According to GLLB-SC, TlTaS3 in Pnma has a computed energy band gap of 1.1 eV. Experimentally, TlTaS3 (Pnma) has an optical gap of 0.78 eV (at an unstated temperature).